| Crystal | Symmetry | System | Method | Remark | Result | experiment |
|---|---|---|---|---|---|---|
| face-centered cubic cobalt | - | - | revTPSS | - | net moment 1.7 μB per atom | saturation moment per atom = 1.7 μB (fcc, approximate value) |
| Mo<sub>4</sub>SSe<sub>7</sub> | Pm | (001) plane strained biaxially by +3%, remaining dimensions unchanged | r2SCAN+D3(BJ) | - | hole mass (harmonic mean over directions) 0.784 m_e; energy relative to the unstrained cell 24.46 meV/atom; mean in-plane stress, positive in tension 6.332 GPa | - |
| magnesium orthosilicate | P6<sub>3</sub>mc | - | rigid-ion Morse (force field) | - | energy relative to the I4/mmm structure 98.58 meV/atom | - |
| rock-salt titanium carbide | Fm-3m | - | AM05 | - | volume 10 Å³ per atom | volume = 10.13 Å³/atom (diffraction) |
| Sr2ScNbO6 | P4/mmm | - | TPSS | - | calculated band gap 0.8 eV | - |
| PtCoNi<sub>2</sub> | R3m | - | EAM (force field) | - | bulk modulus 180 GPa | - |
| Mg<sub>2</sub>HfZrO<sub>6</sub> | P4/mmm | - | GGA-PBEsol | - | density 5.161 g/cm³; mean distance to the nearest neighbour 2.187 Å; lattice constant a 4.054 Å; lattice constant c 8.112 Å; mean distance from the Mg site to its 12 nearest neighbours 2.867 Å | - |
| Sn2S3Se | Imm2 | +2.4% uniaxial strain along [100] | HSE06@PBE | - | calculated smallest direct gap 1.611 eV | - |
| Au<sub>3</sub>NbSe<sub>4</sub> | P-43m | - | GGA-PBEsol | - | elastic constant C44 11.26 GPa | - |
| MgBe<sub>2</sub>N<sub>2</sub> | P-3m1 | - | GGA-PBEsol | without LO-TO splitting | top optical phonon 793 cm⁻¹ | - |
| SnSi<sub>2</sub>Ge<sub>3</sub> | Imm2 | -2.4% (001) biaxial strain | GFN1-xTB (tight binding) | - | volume 24 Å³ per atom | - |
| Al<sub>4</sub>P<sub>2</sub>BiSb | Pmm2 | under uniaxial strain of +2.4% in the [010] direction, other dimensions fixed | GGA-PBEsol | - | energy relative to the unstrained cell 5.067 meV/atom; uniaxial stress, positive in tension 2.672 GPa | - |
| Mg<sub>2</sub>Zn<sub>2</sub>SeTe<sub>3</sub> | Pmm2 | +5.4% shear deformation between [001] and [010] | PET-MAD-S 1.6 (machine-learned potential) | - | energy relative to the unstrained cell 6.695 meV/atom; shear stress 1.326 GPa | - |
| strontium aluminum niobate | P4/mmm | (001) plane strained biaxially by +1.6%, remaining dimensions unchanged | optB88-vdW | - | energy relative to the unstrained cell 8.089 meV/atom; mean in-plane stress, positive in tension 6.457 GPa | - |
| PdPt2Te3 | Cmc21 | - | PET-OMat-S (machine-learned potential) | - | volume 22 Å³ per atom | - |
| NbW<sub>3</sub>S<sub>8</sub> | Pmm2 | +1.2% (010) biaxial strain | DFT-LDA | - | density of states within about 0.4 eV of the Fermi level 0.221 states/eV per atom | - |
| beta-tin selenide | - | uniaxially strained by +0.8% along [001] | rev-vdW-DF2 | - | volume 27 Å³ per atom | unstrained SnSe (Fm-3m): volume = 27.27 Å³/atom (diffraction) |
| WMo<sub>6</sub>CrN<sub>8</sub> | Pm | - | GGA-PBE | - | density of states within about 0.4 eV of the Fermi level 0.456 states/eV per atom | - |
| tetrataenite (FeNi) | - | at 1.5 GPa | EAM (force field) | - | volume 11 Å³ per atom | FeNi (P4/mmm) at ambient pressure: volume = 11.49 Å³/atom (diffraction) |
| HfRhGe | P-62m | -1% biaxial strain in the (0001) plane | GGA-PBEsol | - | volume 16 Å³ per atom | - |
| HZO | P2<sub>1</sub> | +2.4% (001) biaxial strain | GGA-PBEsol | - | volume 11 Å³ per atom | - |
| LuYSn<sub>6</sub> | P4/mmm | - | SevenNet-0 (machine-learned potential) | - | energy of formation -0.4 eV per atom | - |
| Zr4Al2CN | P-3m1 | - | vdW-DF-C09 | doubtful: it includes the strain energy of another functional's geometry | energy of formation -1.1 eV per atom | - |
| GeSc<sub>2</sub>SeTe<sub>3</sub> | Imm2 | uniaxially strained by -0.8% along [010] | GGA-PBEsol | - | volume 27 Å³ per atom | - |
| HFeSe<sub>2</sub> | Pnnm | +3% (100) biaxial strain | DFT-LDA | - | density of states within about 0.2 eV of the Fermi level 0.567 states/eV per atom; spin polarisation near the Fermi level 12.41 %; largest spin moment on one atom 0.684 μB; energy relative to the unstrained cell 13.16 meV/atom; mean in-plane stress, positive in tension 5.217 GPa | - |
| NaBa<sub>4</sub>CrO<sub>6</sub> | Cmcm | - | r²SCAN | - | net moment 0.2 μB per atom | - |
| GaAl<sub>3</sub>N<sub>4</sub> | P3m1 | - | HSE | - | calculated smallest direct gap 4.705 eV | GaAl3N4 (alloy, P63mc): band gap = 5.2 eV (film, doped, 295 K, photoluminescence) |
| Ga<sub>4</sub>N<sub>3</sub>P | P3m1 | - | GGA-PBEsol | - | volume 13 Å³ per atom | - |
| Sc2O2Se | I4/mmm | - | DFT-LDA | - | shear modulus (Hill average) 41.34 GPa; Young's modulus (Hill average) 110.6 GPa; elastic constant C11 254.8 GPa; elastic constant C12 69.27 GPa; elastic constant C13 47.76 GPa | - |
| rutile-type ZrO2 | P42/mnm | +2.4% biaxial strain in the (001) plane | GGA-PBEsol | - | volume 13 Å³ per atom | unstrained ZrO2 (P21/c): volume = 11.73 Å³/atom (298 K, diffraction) |
| TaW2 | Fmmm | -0.75% biaxial strain in the (001) plane | EAM (force field) | - | energy relative to the unstrained cell 2.774 meV/atom; mean in-plane stress, positive in tension -3.657 GPa | - |
| Mg<sub>5</sub>MnSe<sub>2</sub>Te<sub>4</sub> | Cm | in the Cd<sub>5</sub>MnSe<sub>2</sub>Te<sub>4</sub> lattice | GGA-PBE | - | mean distance to the nearest neighbour 2.699 Å; mean distance from the Mg site to its 4 nearest neighbours 2.804 Å | - |